compound & symmetry & theory & calculated energy band gap [eV] & measured \\
\hline
ordered In0.5Ga0.5N & I-42d & r2SCAN+rVV10 & 0.77 & In0.5Ga0.5N (alloy, wurtzite, P63mc): band gap = 1.75 eV (film, 295 K, optical absorption) \\
ordered Ga0.125Al0.875N & Cm & HSE & 5.23 & - \\